Within PBEsol, AuCuIn (P-6m2, no. 187) is found to have a calculated electronic band gap of 0.0 eV.

Li2CdSiS3Te (Cm, no. 8) was studied in PBEsol+D3(BJ) (remark: doubtful: it includes the strain energy of another functional's geometry), where its formation enthalpy equals -0.9 eV per atom.

VNi2Pb (P2_1/m, no. 11) (using the VNi2Ge cell parameters) was studied in PBEsol, where its electronic DOS in a window of about ±0.2 eV centered on the Fermi energy equals 0.722 states/eV per atom.

rhombohedral potassium niobate (R3m, no. 160) ((10-10)-plane biaxial strain: -2%) was studied in PBEsol (remark: without LO-TO splitting), where its highest-frequency Γ mode without LO–TO splitting equals 604 cm-1. In experiments on unstrained KNbO3 (R3m), the highest zone-centre phonon is 600 cm⁻¹ (A1(TO) frequency).

wurtzite-derived β-copper gallium oxide was studied in mBJ, where its calculated direct gap E_g,dir equals 0.406 eV. Experiment gives it an optical gap of 1.47 eV (at an unstated temperature, by diffuse reflectance, on a powder).

ordered Mg0.375Hg0.25Zn0.375S (P3m1, no. 156) was studied in r²SCAN, where its CBM effective mass equals 0.20 m_0.

YFeB (P4/nmm, no. 129) (under 8 GPa) was studied in PBEsol (remark: doubtful), where its minimum first-shell distance around B equals 2.025 angstrom and its maximum first-shell B–neighbour separation r_max equals 2.025 angstrom.

C2H4P4 (Cc) was studied in rVV10, where its volume per atom equals 16 Å³ per atom.